CoLiO2 in Fd-3m, #227 by r²SCAN -> average volume per atom 7.9 Å³ per atom; vs measured: CoLiO2 (R-3m): volume = 8.06 Å³/atom (diffraction)
KVO4H2 in Fdd2, #43 by r²SCAN -> average volume per atom 13.4 Å³ per atom